DFT results

Cs₂AgSbCl₆ double perovskite [Fm3̄m], at 6 GPa by GGA-PBEsol → hole mass (harmonic mean over directions) 0.288 m_e
ordered AgAl₀.₅In₀.₅Te₂ [I4̄] by PET-OMAD-S (machine-learned potential) → bulk modulus 44 GPa
antifluorite K₂Se by GW (G0W0@PBE) → calculated band gap 3.81 eV
211 MAX phase Nb₂AlC, +3.6% uniaxial strain along [0001] by GGA-PBEsol → resistivity from phonons at 300 K (in the basal plane) 11.78 μΩ cm, resistivity from phonons at 300 K (along c) 60.81 μΩ cm, electron-phonon coupling constant λ 0.322, electrons' mean free path at 300 K 8.628 nm [experiment: unstrained Nb2AlC (211 MAX phase, P63/mmc): resistivity = 39 μΩ cm (300 K); unstrained Nb2AlC (P63/mmc): resistivity = 29.4 μΩ cm (ceramic)]
MgGeN₂ [P3m1], +1.5% biaxial strain in the (0001) plane by GGA-PBEsol → shear modulus (Hill average) 69.21 GPa, Young's modulus (Hill average) 175.2 GPa, elastic constant C11 225.3 GPa, elastic constant C12 83.81 GPa, elastic constant C13 62.60 GPa, elastic constant C33 253.3 GPa
delafossite AgInO2 [R-3m], +3.6% biaxial strain in the (0001) plane by GGA-PBEsol → energy relative to the unstrained cell 20.46 meV/atom, mean in-plane stress, positive in tension 6.089 GPa
AlBAs₂ [P4̄m2] by DFT-LDA → calculated smallest direct gap 0.603 eV
bcc Ca by r2SCAN meta-GGA → density of states within about 0.2 eV of the Fermi level 1.447 states/eV per atom, mean Fermi velocity 4.281 10⁵ m/s, Drude plasma energy (mean over directions) 4.848 eV, resistivity times mean free path, ρλ (mean over directions) 10.98 10⁻¹⁶ Ω m², energy relative to the fcc structure 16.30 meV/atom
half-Heusler TiIrSb [F-43m] by PET-OMAD-S (machine-learned potential) → bulk modulus 178 GPa
Ag, -1.5% biaxial strain in the (001) plane by GGA-PBEsol → density of states within about 0.2 eV of the Fermi level 0.262 states/eV per atom, mean Fermi velocity 14.15 10⁵ m/s, Drude plasma energy (mean over directions) 9.231 eV, Drude plasma energy (in the basal plane) 9.228 eV, Drude plasma energy (along c) 9.237 eV, resistivity times mean free path, ρλ (mean over directions) 8.341 10⁻¹⁶ Ω m² [experiment: unstrained Ag (Fm-3m): plasma energy = 9.1 eV (300 K, infrared Drude fit), plasma energy = 9 eV, plasma energy = 9.1 eV (Drude, interband term separate)]
L12 CuPt₃ [Pm3̄m] by GGA-PBEsol → bulk modulus 261 GPa
PbS [P6₃/mmc] by HSE06@PBE → calculated band gap 1.89 eV [experiment: PbS (Fm-3m): band gap = 0.41 eV (powder, diffuse reflectance)]
RbInTe₂ [I4/mcm] by PET-OMAD-S (machine-learned potential) → elastic constant C44 9.48 GPa, Poisson's ratio (Hill average) 0.233, longitudinal speed of sound in a polycrystal 2.213 km/s, transverse speed of sound in a polycrystal 1.306 km/s, elastic Debye temperature 131.4 K
ordered In₀.₅Ga₀.₅N [R3m], +3% uniaxial strain along [0001], other dimensions held by GFN1-xTB (tight binding) → energy relative to the unstrained cell 6.139 meV/atom, uniaxial stress, positive in tension 4.336 GPa
TaNbSi [P3m1] by GGA-PBEsol → lowest optical phonon at the zone centre (negative if imaginary) 137.4 cm⁻¹, resistivity from phonons at 300 K (in the basal plane) 20.71 μΩ cm, resistivity from phonons at 300 K (along c) 30.98 μΩ cm, electron-phonon coupling constant λ 0.593, electrons' mean free path at 300 K 5.948 nm
GaBPSb [P3m1], -1.5% uniaxial strain along [0001] by GGA-PBEsol → bulk modulus 97 GPa
AlB2-type MgB₂ by GGA-PBEsol (remark: doubtful) → resistivity from phonons at 300 K (in the basal plane) 6.005 μΩ cm, resistivity from phonons at 300 K (along c) 5.629 μΩ cm, electron-phonon coupling constant λ 0.599 [experiment: resistivity = 16 μΩ cm (single crystal, 270 K, approximate), resistivity = 9.6 μΩ cm (polycrystal, 300 K), electron–phonon coupling constant = 0.89 (polycrystal, 87.7% dense, by McMillan's formula, McMillan formula with Tc = 39 K)]
TiCu [P4/mmm], on the lattice of TiGa by DFT-LDA → net moment 0.00 μB per atom
ScAuGe [P6₃mc] by AM05 (remark: doubtful) → density of states within about 0.2 eV of the Fermi level 0.193 states/eV per atom
ε-TiH2 [I4/mmm] by DFT-LDA (remark: doubtful: it includes the strain energy of another functional's geometry) → energy of formation -0.79 eV per atom [experiment: formation enthalpy = -144 kJ/mol (the most negative of five values that differ by 15%)]
WC-type MoP, at 2 GPa by WC → density of states within about 0.2 eV of the Fermi level 0.380 states/eV per atom, mean Fermi velocity 6.341 10⁵ m/s
Na₂HgSe₂ [I4/mmm] by mBJ → calculated band gap 2.23 eV
ordered KMg₀.₅Zn₀.₅F₃ [Fm3̄m] by PET-OMAD-S (machine-learned potential) → transverse speed of sound in a polycrystal 3.327 km/s, elastic Debye temperature 468.6 K
CoTi2 [Fm-3m] by GGA-PBEsol (remark: without LO-TO splitting) → top optical phonon 275 cm⁻¹